| Crystal | Symmetry | System | expt. | Functional | Calculated band gap [eV] |
|---|---|---|---|---|---|
| ZnInON | Pca2_1 | - | - | HSE06 | 1.37 |
| BaCu2SnS4 | P3_121 | - | band gap 1.96 eV (powder) | DD-r2SCANH with spin-orbit coupling | 1.64 |
| Ag2ZrTe3 | C2/m | start: r²SCAN | - | GW (G₀W₀@r2SCAN) | 0.92 |
| V6NiGe | Pm-3 | - | - | r2SCAN | 0.00 |